GGA-PBEsol run on orthorhombic Sn3SSe2 (#65), [100], [001] shear strain component = +1.2% finished: mean distance to the nearest neighbour = 2.919 Å, shortest distance from Se to its first shell of neighbours = 2.938 Å, longest distance from Se to its first shell of neighbours = 3.023 Å
GGA-PBEsol run on trigonal ScTa (#164) finished: density of states within about 0.2 eV of the Fermi level = 1.223 states/eV per atom, mean Fermi velocity = 2.209 10⁵ m/s
GGA-PBEsol run on orthorhombic TiPdSi2 (#26), -1% equibiaxial strain in (100) finished: density of states within about 0.2 eV of the Fermi level = 0.441 states/eV per atom, energy relative to the unstrained cell = 1.744 meV/atom, mean in-plane stress, positive in tension = -1.732 GPa
GGA-PBEsol run on K4CdP2 (R-3m), +1.6% uniaxial strain along [11-20], other dimensions held (remark: without LO-TO splitting) finished: top optical phonon = 343 cm-1; vs experiment: unstrained K4CdP2 (R-3m): highest zone-centre phonon = 355 cm⁻¹ (powder, far-infrared absorption)
GFN1-xTB (tight binding) run on orthorhombic Ga3AlAs4 (#25), +2% equibiaxial strain in (100) (remark: without LO-TO splitting) finished: top optical phonon = 313 cm-1
r2SCAN meta-GGA run on rhombohedral MnSiO3 (#161), under 2.5 GPa finished: largest spin moment on one atom = 4.542 μB
PBE0@PBE run on wurtzite SiGe finished: calculated band gap = 1.58 eV; vs experiment: Si0.5Ge0.5 (alloy, amorphous): optical gap = 1.45 eV (film, hydrogenated a-Si,Ge:H, about 50 at.% Ge, glow discharge, Tauc plot)
PBE+D3 run on tetragonal CsLiZnF4 (#123), under 8 GPa finished: mean electron mass = 0.53 m_e
SevenNet-0 (machine-learned potential) run on orthorhombic Fe5Co3 (#65) (remark: doubtful: it relaxed to a cell whose proportions differ from the given one's by over 8%) finished: volume = 11.3 Å³/atom
PET-MAD-S 1.6+D3(BJ) (machine-learned potential) run on rhombohedral Sb2STe2 (#160), -0.5% equibiaxial strain in (0001) finished: lowest optical phonon at the zone centre (negative if imaginary) = 55.16 cm⁻¹
RPBE run on trigonal HfTiRuN3 (#156) finished: volume = 10.7 Å³/atom
GGA-PBE run on tetragonal CuCa2GaSe4 (#121) finished: density = 3.819 g/cm³, mean distance to the nearest neighbour = 2.571 Å, lattice constant a = 6.055 Å, lattice constant c = 12.55 Å, mean distance from the Ca site to its 4 nearest neighbours = 2.823 Å